Calculated properties

Task: estimate the DFT-LDA result for YSn3 (Pm-3m).
Answer: E_form -0.52 eV atom⁻¹
Experimentally, it has a formation enthalpy of -209.2 kJ/mol (calorimetry).

Q: What does r²SCAN give for a neutral vacant Al site in ordered Sc0.5Al0.5N (P4/mmm) (pure-element reservoirs, 32-atom supercell)?
A: The formation enthalpy is 6.71 eV.